First-principles data

With DFT-PBE, we obtain for TiVO3 (R3c) a formation energy of -2.59 eV atom⁻¹.
Calculations on ordered ZrSi1.5Ge2.5 (I-4m2) with MACE-MPA-0 (machine-learned potential) (remark: doubtful: it relaxed to a cell whose proportions differ from the given one's by over 8%) yield a highest Gamma-point phonon wavenumber of the calculated cell of 322.6 cm^-1.
Calculations on bismuth substituting for niobium in NbWSe3Te (P3m1) (1-in-4 replacement) with r2SCAN+D3(BJ) (remark: doubtful) yield a DOS within ~0.4 eV of EF of 0.252 states/eV per atom.
With PBE0@PBE, we obtain for ordered W0.25Mo0.75S1.5Se0.5 (P3m1) a computed largest energy gap near the Fermi level of 1.674 eV and a computed highest occupied to lowest unoccupied eigenvalue gap of 1.674 eV.
With DFT-PBE, we obtain for the (11-20) surface of Al5PAs4 (R3m) (8.0 Å film) an ionization potential of 5.43 eV.
Calculations on neutral vanadium on the niobium site in NbVN2 (Pmm2) (32-atom host supercell) with DFT-PBE yield a DOS within ~0.4 eV of EF of 0.194 states/eV per atom.
Calculations on Sc3Al2GaN6 (C2/m) with DFT-HSE06 yield a computed band-gap energy of 1.91 eV.
With MACE-MPA-0 (machine-learned potential), we obtain for indium substituting for aluminum (next to 9 Al, 2 Mo and 3 Ru) in MoRuAl4 (Cmmm) (1-in-24 replacement) a substitutional energy of 1.35 eV.
Calculations on the (11-20) surface of Ag2In (R-3m) (thickness t = 6.3 Å) with DFT-r2SCAN yield a DOS within ~0.2 eV of EF of 0.401 states/eV per atom.
With DFT-r2SCAN, we obtain for Cd4Se3S (P-43m) a cell volume per atom of 28.0 Å³/atom.
With PET-OMAD-S (machine-learned potential), we obtain for the (010) surface of Bi3SbSe3Te3 (Cm) (8.5 Å film) a surface energy of 0.39 J/m2.
Calculations on NbSiC2 (P3m1) with DFT-r2SCAN yield a DOS within ~0.4 eV of EF of 0.203 states/eV per atom.
With GFN1-xTB (tight binding), we obtain for ordered GaAs0.75P0.25 (P-43m) a mixing energy relative to GaP and GaAs in the F-43m structure of -14.60 meV atom⁻¹.
With PBE+D3(BJ), we obtain for the (10-10) surface of ZnO (thickness t = 8.4 Å) an EA of 4.79 eV. In the lab, it shows an electron affinity of 4.6 eV (single crystal, (10-10) face, sputtered and annealed, extrapolated to time zero after annealing, ARUPS).
Calculations on ordered Cs0.5K0.5Pt2Se3 (R3m) with PET-MAD-S 1.6 (machine-learned potential) yield a polycrystalline transverse sound velocity of 1.380 km s⁻¹ and a Debye temperature (elastic) of 151.2 K.
With DFT-PBE, we obtain for the (100) surface of ZrTiO4 (I-4m2) (9.7 Å film) an EA of 4.14 eV.
Calculations on ilmenite-type LiAsO3 with DFT (LDA) yield a cell volume per atom of 9.3 Å³/atom. As measured, it has a volume of 9.48 Å³/atom (diffraction).
With DFT-r2SCAN, we obtain for a (110) surface slab of KHg2 (thickness t ≈ 9 Å) an electron work function of 2.75 eV.
Calculations on the (001) surface of rock-salt NaH (thickness t = 21.5 Å) with rSCAN yield an EA of 0.79 eV.
Calculations on the (111) surface of NaTl-type LiCd (Fd-3m) (11.5 Å film) with LDA (VWN) (remark: doubtful: it includes the strain energy of another functional's geometry) yield a surface energy of 1.33 J/m2.
Calculations on ordered Al0.5In0.5P0.5As0.5 (Pm) with RPBE (remark: doubtful: it includes the strain energy of another functional's geometry) yield a mixing energy relative to In2PAs and Al2PAs in the Pm structure of 17.14 meV atom⁻¹.
With DFT (LDA), we obtain for ordered Cd0.5Hg0.5Se (P3m1) (remark: doubtful: it includes the strain energy of another functional's geometry) a formation energy of -0.32 eV atom⁻¹.
Calculations on the (10-10) surface of LiAuSn2 (P-3m1) (14.9 Å film) with DFT (LDA) yield a mean nearest-neighbour (NN) spacing of 2.650 angstrom, a slab thickness between the outermost nuclei of 12.45 angstrom and a minimum interatomic distance of 2.557 angstrom.
Calculations on Be2GaTi3 (P-3m1) with PET-MAD-S 1.6 (machine-learned potential) yield a cell volume per atom of 13.6 Å³/atom.
Calculations on the (001) surface of Ag2CO3 (P21/m) (9.8 Å film) with DFT-PBEsol yield an EA of 5.02 eV.
With DFT-r2SCAN, we obtain for the (10-10) surface of hexagonal close-packed Os (thickness t = 7.1 Å) (remark: doubtful: it includes the strain energy of another functional's geometry) a surface energy of 3.67 J/m2.
With revPBE, we obtain for the (010) surface of ordered Zr0.5Ti0.5Si (P21/m) (thickness t = 5.5 Å) a DOS within ~0.2 eV of EF of 0.516 states/eV per atom.
Calculations on bismuth substituting for molybdenum in ordered W0.5Mo0.5Se1.5Te0.5 (P3m1) (1-in-4 replacement) with SCAN (remark: doubtful: it includes the strain energy of another functional's geometry) yield a substitutional energy of 4.83 eV.
Calculations on the (100) surface of TaVNbWO8 (Imm2) (thickness t = 10.0 Å) with DFT-PBE yield a DOS within ~0.2 eV of EF of 0.471 states/eV per atom.
With HSE06@PBE, we obtain for In2AlP2Sb (Imm2) a computed band-gap energy of 0.95 eV.
Calculations on the (100) surface of ordered Mg0.2Zn0.8S (Imm2) (thickness t = 5.7 Å) with HSE06@PBE yield a computed lowest direct bandgap of 3.735 eV.
Calculations on Bi substituting for Sn in Ba2TiSnO6 (Fm-3m) (1 in 4) with DFT-PBEsol yield a substitutional energy of 2.93 eV.